Relaxed structures from a DFT study of interstitial Au in C (Fd-3m)

They can include metastable forms and reference structures, such as a clean host or a free molecule. Learned potentials proposed many of the starting structures, and made any amorphous part.

A periodic cell (AuC128, charge +2, net moment 1 μB), relaxed in DD-RSH-CAM with forces of up to 0.15 eV/Å left:
129
Lattice="7.1195 -7.1195 0 7.1195 0 7.1195 0 -7.1195 7.1195" pbc="T T T"
C 1.542 -0.331 1.324
C 6.698 -5.768 1.356
C 4.925 -3.978 1.358
C 3.173 -2.196 1.355
C 6.895 -8.561 2.111
C 5.643 -6.606 2.181
C 4.011 -4.856 2.244
C 2.294 -3.096 2.25
C 8.112 -8.187 2.452
C 6.123 -7.768 2.922
C 4.865 -5.733 3.138
C 3.154 -3.982 3.136
C 6.707 -3.974 3.143
C 4.944 -2.2 3.138
C 3.224 -0.401 3.147
C 1.529 -2.216 3.202
Au 7.51 -6.82 3.837
C 7.598 -10.185 4.011
C 3.992 -6.643 4.029
C 2.244 -4.862 4.023
C 5.778 -4.841 4.035
C 4.052 -3.095 4.028
C 5.633 -8.498 4.07
C 9.513 -8.469 4.097
C 6.692 -9.317 4.904
C 4.862 -7.536 4.939
C 3.124 -5.753 4.917
C 10.284 -5.756 4.917
C 1.361 -3.971 4.912
C 4.91 -3.967 4.913
C 8.472 -3.973 4.92
C 3.215 -2.228 4.946
C 6.703 -2.197 4.92
C 4.945 -0.415 4.924
C 6.589 -5.643 5.035
C 8.688 -7.68 5.074
C 7.59 -11.982 5.805
C 5.807 -10.208 5.805
C 9.377 -10.213 5.806
C 4.01 -8.428 5.816
C 7.603 -8.442 5.827
C 11.165 -8.428 5.809
C 2.245 -6.647 5.807
C 5.776 -6.638 5.831
C 9.399 -6.642 5.829
C 4.022 -4.869 5.802
C 7.569 -4.846 5.828
C 5.806 -3.087 5.801
C 6.701 -11.098 6.693
C 4.924 -9.315 6.694
C 8.478 -9.337 6.706
C 3.156 -7.534 6.687
C 6.705 -7.53 6.698
C 10.265 -7.541 6.704
C 1.364 -5.754 6.695
C 4.91 -5.76 6.704
C 8.472 -5.753 6.7
C 12.036 -5.755 6.695
C 3.134 -3.982 6.686
C 6.702 -3.973 6.701
C 10.257 -3.973 6.701
C 4.893 -2.207 6.67
C 8.473 -2.182 6.712
C 6.702 -0.424 6.702
C 12.837 -8.415 7.521
C 7.608 -13.771 7.601
C 5.809 -11.988 7.585
C 9.38 -11.981 7.575
C 4.042 -10.207 7.585
C 7.588 -10.209 7.581
C 11.126 -10.215 7.577
C 2.298 -8.417 7.572
C 5.819 -8.428 7.582
C 9.353 -8.429 7.584
C 4.054 -6.643 7.575
C 7.587 -6.644 7.587
C 11.102 -6.631 7.562
C 5.804 -4.874 7.585
C 9.356 -4.855 7.588
C 7.575 -3.097 7.581
C 11.93 -7.529 8.41
C 3.22 -5.723 8.44
C 6.515 -2.353 8.352
C 8.48 -11.082 8.451
C 6.705 -9.318 8.473
C 10.227 -9.326 8.465
C 4.943 -7.534 8.471
C 8.47 -7.535 8.475
C 6.703 -5.754 8.476
C 10.236 -5.746 8.473
C 4.886 -4.011 8.467
C 8.474 -3.964 8.489
C 9.522 -13.685 9.313
C 7.608 -11.961 9.348
C 11.163 -11.985 9.36
C 12.827 -10.286 9.369
C 5.82 -10.209 9.364
C 9.353 -10.207 9.362
C 4.069 -8.425 9.366
C 7.586 -8.427 9.366
C 11.079 -8.441 9.351
C 5.823 -6.644 9.366
C 9.35 -6.642 9.364
C 7.585 -4.862 9.366
C 8.7 -12.712 10.105
C 10.265 -11.088 10.249
C 6.696 -3.975 10.247
C 11.925 -9.388 10.261
C 8.47 -9.316 10.257
C 6.707 -7.535 10.257
C 10.226 -7.537 10.255
C 8.472 -5.751 10.257
C 4.944 -5.75 10.257
C 7.587 -10.205 11.15
C 5.823 -8.426 11.149
C 7.588 -6.643 11.149
C 11.191 -13.756 11.155
C 9.4 -11.962 11.152
C 12.936 -11.981 11.151
C 11.099 -10.233 11.161
C 9.349 -8.428 11.151
C 12.035 -11.099 12.037
C 10.234 -9.32 12.047
C 8.473 -7.534 12.041
C 6.706 -5.753 12.039
C 12.938 -13.76 12.933
C 11.151 -11.982 12.931
C 9.355 -10.204 12.939
C 7.586 -8.426 12.933

A periodic cell (AuC128, charge +1), relaxed in DD-RSH-CAM with forces of up to 0.20 eV/Å left:
129
Lattice="7.1195 -7.1195 0 7.1195 0 7.1195 0 -7.1195 7.1195" pbc="T T T"
C 1.556 -0.338 1.343
C 6.701 -5.776 1.366
C 4.927 -3.981 1.36
C 3.178 -2.197 1.355
C 6.885 -8.557 2.128
C 5.646 -6.608 2.202
C 4.009 -4.855 2.247
C 2.297 -3.09 2.255
C 8.119 -8.201 2.451
C 6.122 -7.777 2.932
C 4.86 -5.731 3.138
C 3.152 -3.979 3.135
C 6.708 -3.976 3.142
C 4.946 -2.2 3.138
C 3.231 -0.4 3.148
C 1.548 -2.198 3.208
Au 7.516 -6.821 3.818
C 7.602 -10.171 4.002
C 3.988 -6.643 4.031
C 2.242 -4.86 4.022
C 5.774 -4.842 4.035
C 4.052 -3.094 4.028
C 5.629 -8.49 4.075
C 9.524 -8.474 4.1
C 6.69 -9.312 4.9
C 4.857 -7.538 4.944
C 3.12 -5.752 4.918
C 10.287 -5.754 4.917
C 1.358 -3.967 4.909
C 4.909 -3.967 4.911
C 8.472 -3.974 4.92
C 3.217 -2.224 4.946
C 6.703 -2.198 4.921
C 4.946 -0.416 4.925
C 6.585 -5.648 5.031
C 8.679 -7.679 5.064
C 7.591 -11.983 5.806
C 5.81 -10.208 5.803
C 9.376 -10.212 5.804
C 4.007 -8.427 5.819
C 7.602 -8.442 5.823
C 11.161 -8.432 5.806
C 2.243 -6.649 5.81
C 5.773 -6.636 5.83
C 9.395 -6.64 5.825
C 4.02 -4.869 5.802
C 7.565 -4.847 5.825
C 5.8 -3.087 5.799
C 6.701 -11.1 6.694
C 4.925 -9.315 6.694
C 8.477 -9.335 6.704
C 3.154 -7.537 6.69
C 6.705 -7.529 6.696
C 10.263 -7.54 6.702
C 1.36 -5.76 6.701
C 4.91 -5.762 6.703
C 8.471 -5.751 6.699
C 12.039 -5.758 6.699
C 3.129 -3.983 6.685
C 6.699 -3.971 6.701
C 10.259 -3.973 6.701
C 4.88 -2.204 6.658
C 8.472 -2.182 6.717
C 6.699 -0.436 6.71
C 12.832 -8.45 7.512
C 7.609 -13.787 7.616
C 5.812 -11.994 7.59
C 9.379 -11.984 7.575
C 4.045 -10.208 7.585
C 7.589 -10.209 7.58
C 11.121 -10.217 7.573
C 2.301 -8.416 7.577
C 5.821 -8.428 7.581
C 9.352 -8.428 7.583
C 4.055 -6.642 7.574
C 7.586 -6.642 7.586
C 11.105 -6.636 7.565
C 5.801 -4.874 7.583
C 9.355 -4.852 7.589
C 7.562 -3.087 7.585
C 6.487 -2.338 8.34
C 11.935 -7.539 8.413
C 3.224 -5.725 8.441
C 8.479 -11.082 8.451
C 6.706 -9.318 8.473
C 10.226 -9.326 8.464
C 4.946 -7.533 8.47
C 8.47 -7.534 8.475
C 6.703 -5.751 8.474
C 10.236 -5.746 8.474
C 4.88 -4.015 8.466
C 8.471 -3.955 8.49
C 9.534 -13.684 9.309
C 7.613 -11.962 9.347
C 12.829 -10.284 9.341
C 11.163 -11.985 9.357
C 5.822 -10.211 9.365
C 9.354 -10.206 9.361
C 4.073 -8.425 9.365
C 7.586 -8.426 9.366
C 11.079 -8.442 9.352
C 5.825 -6.642 9.366
C 9.349 -6.64 9.365
C 7.585 -4.857 9.364
C 8.709 -12.713 10.104
C 6.696 -3.964 10.236
C 10.267 -11.087 10.251
C 11.927 -9.388 10.257
C 8.471 -9.316 10.257
C 6.707 -7.534 10.258
C 10.226 -7.537 10.256
C 4.946 -5.747 10.256
C 8.471 -5.748 10.256
C 9.406 -11.959 11.148
C 12.94 -11.975 11.148
C 7.587 -10.206 11.15
C 5.825 -8.426 11.149
C 7.588 -6.642 11.149
C 11.196 -13.755 11.156
C 11.103 -10.23 11.158
C 9.349 -8.428 11.152
C 12.037 -11.097 12.036
C 10.234 -9.32 12.047
C 8.471 -7.535 12.043
C 6.706 -5.752 12.04
C 12.94 -13.764 12.938
C 11.155 -11.982 12.932
C 9.354 -10.204 12.941
C 7.586 -8.427 12.935

A periodic cell (AuC128, net moment 1 μB), relaxed in DD-RSH-CAM with forces of up to 0.87 eV/Å left:
129
Lattice="7.1195 -7.1195 0 7.1195 0 7.1195 0 -7.1195 7.1195" pbc="T T T"
C 6.713 -5.771 1.362
C 4.915 -3.988 1.366
C 3.133 -2.187 1.362
C 5.71 -6.715 2.231
C 4.013 -4.877 2.248
C 2.22 -3.095 2.246
C 8.042 -7.748 2.256
C 7.198 -8.738 2.367
C 6.271 -7.881 3.086
C 4.892 -5.773 3.141
C 3.128 -3.981 3.134
C 6.708 -3.972 3.133
C 4.922 -2.199 3.132
C 3.182 -0.39 3.117
C 1.326 -2.29 3.198
Au 7.55 -6.705 3.774
C 9.39 -8.46 4.038
C 4.004 -6.659 4.032
C 2.236 -4.872 4.024
C 5.78 -4.849 4.036
C 4.025 -3.091 4.018
C 7.551 -10.257 4.066
C 5.618 -8.55 4.107
C 4.867 -7.558 4.947
C 3.131 -5.757 4.908
C 10.262 -5.758 4.912
C 1.346 -3.994 4.926
C 4.902 -3.962 4.9
C 8.479 -3.971 4.913
C 3.158 -2.22 4.903
C 6.699 -2.196 4.916
C 4.925 -0.42 4.919
C 6.655 -9.356 4.95
C 6.59 -5.648 5.04
C 8.601 -7.687 5.069
C 7.582 -11.987 5.804
C 5.789 -10.235 5.834
C 9.362 -10.209 5.797
C 7.583 -8.46 5.834
C 4.008 -8.43 5.819
C 11.145 -8.43 5.798
C 9.378 -6.666 5.825
C 2.249 -6.642 5.795
C 5.784 -6.639 5.824
C 4.026 -4.864 5.792
C 7.569 -4.846 5.827
C 5.802 -3.084 5.798
C 6.692 -11.11 6.709
C 4.906 -9.326 6.71
C 8.463 -9.336 6.705
C 3.165 -7.531 6.674
C 6.694 -7.54 6.698
C 10.263 -7.54 6.703
C 4.922 -5.761 6.69
C 8.469 -5.762 6.695
C 12.033 -5.77 6.706
C 1.37 -5.724 6.667
C 3.143 -3.963 6.672
C 6.704 -3.967 6.7
C 10.248 -3.984 6.705
C 4.909 -2.199 6.68
C 8.471 -2.183 6.711
C 6.712 -0.425 6.709
C 7.615 -13.715 7.546
C 2.297 -8.4 7.55
C 5.804 -12.004 7.599
C 9.393 -11.951 7.555
C 4.017 -10.215 7.6
C 7.588 -10.202 7.577
C 11.14 -10.204 7.576
C 5.805 -8.432 7.586
C 9.354 -8.431 7.582
C 12.9 -8.446 7.577
C 7.582 -6.652 7.584
C 11.125 -6.662 7.579
C 4.068 -6.627 7.558
C 5.809 -4.871 7.58
C 9.355 -4.876 7.589
C 7.57 -3.103 7.584
C 1.616 -7.321 8.329
C 8.48 -11.055 8.434
C 11.979 -7.557 8.446
C 3.267 -5.678 8.412
C 6.593 -2.327 8.433
C 6.697 -9.319 8.473
C 10.239 -9.318 8.468
C 4.931 -7.534 8.468
C 8.469 -7.541 8.474
C 6.697 -5.764 8.473
C 10.245 -5.766 8.475
C 4.909 -3.995 8.467
C 8.463 -3.987 8.476
C 9.574 -13.594 9.262
C 7.635 -11.926 9.32
C 11.186 -11.958 9.353
C 12.856 -10.28 9.361
C 5.809 -10.21 9.365
C 9.364 -10.193 9.358
C 11.104 -8.45 9.366
C 4.039 -8.422 9.362
C 7.582 -8.43 9.366
C 9.353 -6.654 9.366
C 5.811 -6.65 9.365
C 7.575 -4.88 9.368
C 8.748 -12.625 10.065
C 10.288 -11.062 10.263
C 11.939 -9.397 10.287
C 8.473 -9.315 10.255
C 6.697 -7.541 10.255
C 10.236 -7.545 10.257
C 4.928 -5.758 10.255
C 8.469 -5.764 10.256
C 6.673 -4.012 10.263
C 11.161 -13.764 11.149
C 9.434 -11.916 11.123
C 7.586 -10.204 11.147
C 5.808 -8.429 11.146
C 7.581 -6.653 11.148
C 12.917 -12.006 11.158
C 11.11 -10.231 11.159
C 9.353 -8.431 11.151
C 12.022 -11.116 12.049
C 10.238 -9.324 12.049
C 8.473 -7.538 12.038
C 6.695 -5.768 12.043
C 12.929 -13.775 12.938
C 11.14 -12.001 12.937
C 9.352 -10.205 12.939
C 7.585 -8.427 12.932

A periodic cell (AuC128, charge +4, net moment 1 μB), relaxed in DD-RSH-CAM with forces of up to 0.47 eV/Å left:
129
Lattice="7.1195 -7.1195 0 7.1195 0 7.1195 0 -7.1195 7.1195" pbc="T T T"
C 1.274 -0.449 1.317
C 6.681 -5.766 1.369
C 4.9 -3.987 1.362
C 3.104 -2.196 1.364
C 7.517 -8.458 2.222
C 5.777 -6.666 2.239
C 4.006 -4.89 2.237
C 2.214 -3.104 2.247
C 6.655 -7.556 3.124
C 4.894 -5.778 3.126
C 8.41 -5.766 3.139
C 3.114 -4.008 3.118
C 6.694 -4.011 3.128
C 4.97 -2.329 3.064
C 1.275 -2.243 3.111
C 2.721 -0.454 3.108
C 7.57 -10.212 4.038
C 9.226 -8.494 4.021
C 5.777 -8.442 4.014
C 4.007 -6.668 4.012
C 7.532 -6.66 4.02
C 2.235 -4.889 4.013
C 5.784 -4.89 4.012
C 4.005 -3.138 3.986
C 4.688 -0.801 4.532
C 6.682 -9.311 4.913
C 4.894 -7.555 4.901
C 8.41 -7.541 4.915
C 3.123 -5.779 4.901
C 6.662 -5.772 4.907
C 1.365 -3.982 4.909
C 4.897 -4.006 4.896
C 8.432 -3.969 4.929
C 3.073 -2.258 4.873
C 6.698 -2.237 4.904
C 10.013 -5.582 5.1
C 11.084 -8.499 5.723
C 5.815 -10.165 5.847
C 9.352 -10.232 5.791
C 4.006 -8.444 5.789
C 7.57 -8.434 5.801
C 2.235 -6.667 5.79
C 5.785 -6.668 5.789
C 9.318 -6.661 5.809
C 4.01 -4.893 5.787
C 7.55 -4.88 5.8
C 5.786 -3.114 5.783
C 7.665 -11.938 5.862
C 6.709 -11.083 6.717
C 4.901 -9.318 6.692
C 8.477 -9.329 6.679
C 3.114 -7.563 6.672
C 6.695 -7.552 6.669
C 10.252 -7.546 6.656
C 1.366 -5.772 6.698
C 4.897 -5.784 6.673
C 8.432 -5.751 6.711
C 3.126 -4.004 6.676
C 6.665 -3.996 6.684
C 4.892 -2.224 6.65
C 8.442 -2.203 6.692
C 6.683 -0.466 6.693
C 12.041 -5.731 6.826
C 10.189 -3.905 6.775
C 5.835 -8.469 7.526
C 4.006 -6.694 7.541
C 7.57 -13.76 7.587
C 5.815 -11.952 7.636
C 9.353 -12.009 7.567
C 4.009 -10.187 7.613
C 7.603 -10.212 7.588
C 11.127 -10.236 7.563
C 12.881 -8.451 7.565
C 2.214 -8.433 7.575
C 9.369 -8.445 7.562
C 7.581 -6.668 7.57
C 11.13 -6.67 7.594
C 5.786 -4.897 7.565
C 9.327 -4.87 7.606
C 7.55 -3.106 7.574
C 4.971 -7.615 8.35
C 3.073 -5.808 8.422
C 6.698 -5.776 8.442
C 8.477 -11.121 8.47
C 6.712 -9.344 8.455
C 10.253 -9.342 8.457
C 8.48 -7.556 8.454
C 12.013 -7.563 8.468
C 10.233 -5.774 8.473
C 4.892 -4.029 8.455
C 8.443 -3.987 8.476
C 6.646 -2.228 8.451
C 5.858 -6.733 9.241
C 9.225 -13.778 9.305
C 11.084 -12.077 9.3
C 5.834 -10.273 9.331
C 12.881 -10.235 9.348
C 4.166 -8.528 9.271
C 7.605 -8.457 9.343
C 7.57 -11.998 9.366
C 9.369 -10.238 9.355
C 11.126 -8.449 9.351
C 9.355 -6.669 9.353
C 7.572 -4.894 9.355
C 4.688 -6.149 9.875
C 8.481 -9.346 10.243
C 12.013 -9.332 10.237
C 6.71 -7.578 10.221
C 10.243 -7.558 10.242
C 8.471 -5.776 10.24
C 6.685 -3.985 10.215
C 10.253 -11.144 10.254
C 4.02 -7.421 10.377
C 9.318 -11.991 11.139
C 7.581 -10.23 11.131
C 11.13 -10.207 11.129
C 5.858 -8.557 11.066
C 9.355 -8.447 11.13
C 7.603 -6.665 11.135
C 13.162 -11.744 11.319
Au 11.868 -13.149 11.766
C 10.234 -9.327 12.025
C 8.471 -7.559 12.023
C 12.041 -10.975 12.069
C 6.845 -5.712 12.089
C 9.327 -10.194 12.929
C 7.572 -8.444 12.905
C 11.039 -11.857 13.064
C 13.16 -13.6 13.176

A periodic cell (AuC128, charge -1, net moment 2 μB), relaxed in DD-RSH-CAM with forces of up to 0.15 eV/Å left:
129
Lattice="7.1195 -7.1195 0 7.1195 0 7.1195 0 -7.1195 7.1195" pbc="T T T"
C 6.719 -5.772 1.354
C 4.911 -3.987 1.367
C 3.115 -2.18 1.368
C 5.731 -6.726 2.229
C 8.092 -7.732 2.27
C 4.015 -4.881 2.251
C 2.208 -3.103 2.257
C 7.269 -8.764 2.405
C 6.306 -7.886 3.086
C 4.902 -5.778 3.139
C 3.126 -3.985 3.134
C 6.706 -3.972 3.131
C 4.915 -2.197 3.131
C 3.16 -0.392 3.11
C 1.282 -2.332 3.213
Au 7.554 -6.675 3.777
C 9.371 -8.476 4.046
C 4.01 -6.66 4.029
C 2.236 -4.877 4.026
C 5.78 -4.847 4.04
C 4.021 -3.091 4.02
C 7.553 -10.289 4.087
C 5.63 -8.548 4.1
C 4.873 -7.559 4.943
C 3.135 -5.759 4.905
C 10.258 -5.759 4.909
C 1.343 -4.007 4.936
C 4.9 -3.96 4.898
C 8.477 -3.968 4.913
C 3.153 -2.222 4.902
C 6.696 -2.195 4.915
C 4.919 -0.421 4.916
C 6.656 -9.365 4.953
C 6.582 -5.642 5.047
C 8.617 -7.711 5.074
C 7.584 -11.988 5.804
C 5.785 -10.236 5.837
C 9.361 -10.213 5.799
C 7.586 -8.465 5.832
C 4.009 -8.426 5.817
C 11.145 -8.432 5.799
C 9.376 -6.672 5.82
C 2.25 -6.638 5.789
C 5.783 -6.634 5.825
C 4.026 -4.863 5.792
C 7.565 -4.845 5.828
C 5.803 -3.084 5.799
C 6.69 -11.112 6.71
C 4.901 -9.325 6.712
C 8.461 -9.337 6.707
C 3.162 -7.528 6.672
C 6.694 -7.541 6.695
C 10.264 -7.537 6.704
C 4.92 -5.762 6.692
C 8.467 -5.766 6.693
C 12.032 -5.77 6.705
C 1.366 -5.716 6.653
C 3.143 -3.961 6.672
C 6.707 -3.963 6.703
C 10.244 -3.983 6.705
C 4.916 -2.195 6.683
C 8.47 -2.178 6.71
C 6.714 -0.419 6.703
C 7.624 -13.701 7.52
C 2.286 -8.384 7.549
C 5.803 -12.004 7.6
C 9.392 -11.946 7.55
C 4.008 -10.211 7.603
C 7.586 -10.201 7.577
C 11.145 -10.203 7.576
C 5.803 -8.43 7.586
C 9.356 -8.432 7.583
C 12.914 -8.442 7.584
C 7.579 -6.654 7.583
C 11.129 -6.664 7.582
C 4.064 -6.623 7.558
C 5.809 -4.868 7.58
C 9.353 -4.88 7.587
C 7.571 -3.099 7.589
C 1.583 -7.291 8.302
C 8.479 -11.051 8.431
C 11.988 -7.556 8.447
C 3.264 -5.672 8.409
C 6.693 -9.319 8.473
C 10.244 -9.317 8.469
C 4.923 -7.535 8.467
C 8.469 -7.542 8.473
C 6.694 -5.765 8.472
C 10.246 -5.768 8.476
C 4.916 -3.99 8.472
C 8.463 -3.992 8.476
C 6.616 -2.314 8.452
C 9.562 -13.585 9.25
C 7.636 -11.924 9.315
C 11.186 -11.954 9.351
C 12.867 -10.273 9.365
C 5.805 -10.209 9.367
C 9.366 -10.191 9.357
C 4.026 -8.419 9.363
C 7.58 -8.429 9.364
C 11.11 -8.449 9.366
C 5.806 -6.652 9.363
C 9.354 -6.656 9.366
C 7.573 -4.885 9.369
C 8.746 -12.615 10.056
C 10.289 -11.059 10.264
C 11.947 -9.393 10.288
C 8.472 -9.314 10.253
C 6.694 -7.541 10.254
C 10.24 -7.546 10.256
C 4.922 -5.761 10.253
C 8.469 -5.767 10.255
C 6.671 -4.021 10.271
C 11.151 -13.768 11.144
C 9.431 -11.915 11.12
C 7.584 -10.203 11.144
C 5.804 -8.429 11.144
C 9.353 -8.43 11.149
C 7.579 -6.654 11.147
C 12.912 -12.011 11.156
C 11.113 -10.228 11.158
C 12.02 -11.117 12.05
C 10.239 -9.322 12.048
C 8.474 -7.537 12.035
C 6.692 -5.769 12.043
C 12.925 -13.777 12.935
C 11.136 -12.002 12.936
C 9.35 -10.203 12.938
C 7.584 -8.425 12.928

A periodic cell (AuC128, charge +2, atomic moments summing to 0.8 μB), relaxed in HSE06 with forces of up to 0.24 eV/Å left:
129
Lattice="7.1195 -7.1195 0 7.1195 0 7.1195 0 -7.1195 7.1195" pbc="T T T"
C 1.542 -0.33 1.323
C 6.698 -5.768 1.356
C 4.925 -3.978 1.358
C 3.173 -2.196 1.355
C 6.894 -8.563 2.109
C 5.642 -6.605 2.18
C 4.01 -4.856 2.243
C 2.294 -3.096 2.25
C 8.112 -8.184 2.455
C 6.126 -7.765 2.924
C 4.864 -5.733 3.138
C 3.154 -3.981 3.137
C 6.706 -3.974 3.142
C 4.944 -2.2 3.138
C 3.224 -0.401 3.147
C 1.528 -2.217 3.203
Au 7.507 -6.82 3.838
C 7.599 -10.184 4.012
C 3.991 -6.643 4.029
C 2.244 -4.862 4.023
C 5.777 -4.841 4.034
C 4.053 -3.095 4.027
C 5.632 -8.499 4.071
C 9.514 -8.469 4.097
C 6.691 -9.317 4.904
C 4.861 -7.536 4.94
C 3.123 -5.752 4.917
C 10.285 -5.756 4.918
C 1.361 -3.971 4.912
C 4.91 -3.967 4.914
C 8.472 -3.973 4.92
C 3.216 -2.229 4.947
C 6.703 -2.197 4.92
C 4.945 -0.415 4.924
C 6.589 -5.643 5.034
C 8.688 -7.679 5.073
C 7.59 -11.982 5.805
C 5.807 -10.208 5.805
C 9.377 -10.213 5.806
C 4.009 -8.429 5.816
C 7.603 -8.442 5.827
C 11.165 -8.428 5.81
C 2.245 -6.647 5.807
C 5.776 -6.639 5.831
C 9.4 -6.641 5.83
C 4.022 -4.869 5.802
C 7.57 -4.847 5.828
C 5.806 -3.087 5.801
C 6.701 -11.098 6.693
C 4.924 -9.315 6.694
C 8.479 -9.337 6.706
C 3.155 -7.534 6.688
C 6.705 -7.53 6.698
C 10.266 -7.542 6.705
C 1.363 -5.753 6.695
C 4.91 -5.76 6.704
C 8.472 -5.753 6.701
C 12.037 -5.755 6.695
C 3.134 -3.983 6.686
C 6.701 -3.974 6.7
C 10.257 -3.972 6.701
C 4.893 -2.208 6.67
C 8.473 -2.183 6.712
C 6.702 -0.424 6.703
C 12.838 -8.415 7.522
C 7.607 -13.771 7.601
C 5.809 -11.987 7.585
C 9.38 -11.981 7.575
C 4.042 -10.207 7.585
C 7.588 -10.209 7.581
C 11.126 -10.216 7.577
C 2.297 -8.418 7.572
C 5.819 -8.428 7.582
C 9.353 -8.429 7.584
C 4.054 -6.644 7.574
C 7.587 -6.643 7.587
C 11.102 -6.63 7.562
C 5.804 -4.874 7.584
C 9.356 -4.855 7.588
C 7.576 -3.098 7.58
C 6.514 -2.356 8.349
C 11.93 -7.53 8.41
C 3.221 -5.722 8.438
C 8.48 -11.082 8.451
C 6.705 -9.318 8.473
C 10.227 -9.327 8.464
C 4.943 -7.534 8.471
C 8.47 -7.535 8.475
C 6.703 -5.754 8.475
C 10.235 -5.746 8.473
C 4.886 -4.011 8.465
C 8.474 -3.964 8.488
C 9.524 -13.685 9.313
C 7.607 -11.961 9.348
C 11.163 -11.986 9.361
C 12.827 -10.286 9.369
C 5.82 -10.209 9.364
C 9.353 -10.207 9.362
C 4.069 -8.426 9.365
C 7.586 -8.427 9.366
C 11.079 -8.441 9.351
C 5.823 -6.644 9.366
C 9.35 -6.642 9.364
C 7.585 -4.862 9.366
C 8.7 -12.712 10.106
C 10.265 -11.088 10.248
C 6.696 -3.974 10.247
C 11.925 -9.388 10.26
C 8.47 -9.317 10.257
C 6.707 -7.535 10.257
C 10.227 -7.537 10.255
C 8.472 -5.751 10.257
C 4.944 -5.749 10.257
C 7.588 -10.205 11.15
C 5.823 -8.426 11.149
C 7.588 -6.643 11.149
C 11.192 -13.756 11.156
C 9.401 -11.961 11.153
C 12.937 -11.981 11.152
C 11.099 -10.233 11.162
C 9.349 -8.428 11.151
C 12.035 -11.099 12.037
C 10.234 -9.32 12.047
C 8.472 -7.534 12.041
C 6.706 -5.752 12.04
C 12.938 -13.76 12.933
C 11.152 -11.982 12.931
C 9.355 -10.204 12.939
C 7.586 -8.426 12.933

A periodic cell (AuC128, charge +1, atomic moments summing to 1.4 μB), relaxed in HSE06 with forces of up to 0.24 eV/Å left:
129
Lattice="7.1195 -7.1195 0 7.1195 0 7.1195 0 -7.1195 7.1195" pbc="T T T"
C 1.555 -0.336 1.342
C 6.701 -5.775 1.365
C 4.926 -3.98 1.359
C 3.177 -2.197 1.355
C 6.885 -8.558 2.126
C 5.646 -6.607 2.199
C 4.008 -4.854 2.245
C 2.296 -3.09 2.254
C 8.119 -8.197 2.454
C 6.124 -7.775 2.933
C 4.859 -5.73 3.138
C 3.152 -3.979 3.135
C 6.708 -3.976 3.142
C 4.946 -2.2 3.138
C 3.232 -0.4 3.148
C 1.547 -2.199 3.209
Au 7.515 -6.82 3.82
C 7.603 -10.172 4.002
C 3.988 -6.642 4.031
C 2.242 -4.86 4.023
C 5.773 -4.841 4.034
C 4.053 -3.094 4.027
C 5.629 -8.492 4.076
C 9.525 -8.473 4.1
C 6.69 -9.313 4.901
C 4.856 -7.538 4.944
C 3.12 -5.752 4.918
C 10.287 -5.754 4.918
C 1.358 -3.967 4.909
C 4.909 -3.967 4.912
C 8.473 -3.974 4.92
C 3.218 -2.225 4.947
C 6.703 -2.198 4.921
C 4.946 -0.416 4.926
C 6.585 -5.648 5.031
C 8.68 -7.679 5.064
C 7.591 -11.983 5.806
C 5.81 -10.209 5.803
C 9.376 -10.212 5.804
C 4.006 -8.428 5.819
C 7.602 -8.443 5.824
C 11.161 -8.431 5.806
C 2.243 -6.648 5.81
C 5.773 -6.638 5.831
C 9.397 -6.64 5.827
C 4.02 -4.869 5.801
C 7.566 -4.847 5.825
C 5.801 -3.088 5.798
C 6.701 -11.1 6.694
C 4.925 -9.315 6.694
C 8.477 -9.336 6.704
C 3.154 -7.536 6.691
C 6.705 -7.53 6.696
C 10.263 -7.54 6.702
C 1.36 -5.759 6.701
C 4.91 -5.761 6.703
C 8.471 -5.751 6.699
C 12.039 -5.758 6.699
C 3.129 -3.984 6.685
C 6.699 -3.972 6.7
C 10.258 -3.972 6.701
C 4.88 -2.206 6.659
C 8.472 -2.182 6.717
C 6.698 -0.435 6.71
C 12.832 -8.448 7.512
C 7.609 -13.786 7.616
C 5.812 -11.993 7.589
C 9.379 -11.984 7.575
C 4.044 -10.208 7.585
C 7.589 -10.209 7.58
C 11.121 -10.218 7.572
C 2.3 -8.417 7.577
C 5.821 -8.428 7.581
C 9.353 -8.428 7.582
C 4.056 -6.643 7.574
C 7.586 -6.642 7.585
C 11.105 -6.634 7.565
C 5.801 -4.874 7.583
C 9.355 -4.851 7.589
C 7.562 -3.088 7.584
C 6.486 -2.341 8.337
C 11.935 -7.539 8.413
C 3.225 -5.724 8.44
C 8.48 -11.082 8.451
C 6.706 -9.318 8.473
C 10.226 -9.327 8.463
C 4.946 -7.533 8.47
C 8.47 -7.534 8.474
C 6.703 -5.751 8.474
C 10.235 -5.745 8.473
C 4.88 -4.015 8.464
C 8.471 -3.955 8.489
C 9.535 -13.684 9.31
C 7.613 -11.962 9.346
C 12.829 -10.284 9.343
C 11.163 -11.985 9.358
C 5.822 -10.211 9.364
C 9.354 -10.206 9.361
C 4.073 -8.425 9.365
C 7.587 -8.426 9.366
C 11.08 -8.442 9.352
C 5.825 -6.642 9.366
C 9.349 -6.64 9.364
C 7.585 -4.857 9.364
C 8.707 -12.714 10.105
C 6.696 -3.964 10.236
C 10.266 -11.087 10.251
C 11.927 -9.388 10.257
C 8.471 -9.317 10.257
C 6.707 -7.534 10.258
C 10.226 -7.537 10.255
C 4.946 -5.747 10.256
C 8.471 -5.748 10.256
C 9.406 -11.959 11.15
C 12.94 -11.975 11.148
C 7.587 -10.206 11.15
C 5.825 -8.426 11.149
C 7.588 -6.642 11.149
C 11.196 -13.754 11.156
C 11.102 -10.231 11.159
C 9.349 -8.428 11.152
C 12.037 -11.097 12.036
C 10.234 -9.32 12.047
C 8.471 -7.535 12.043
C 6.706 -5.752 12.04
C 12.94 -13.764 12.937
C 11.155 -11.982 12.932
C 9.354 -10.204 12.941
C 7.586 -8.427 12.935
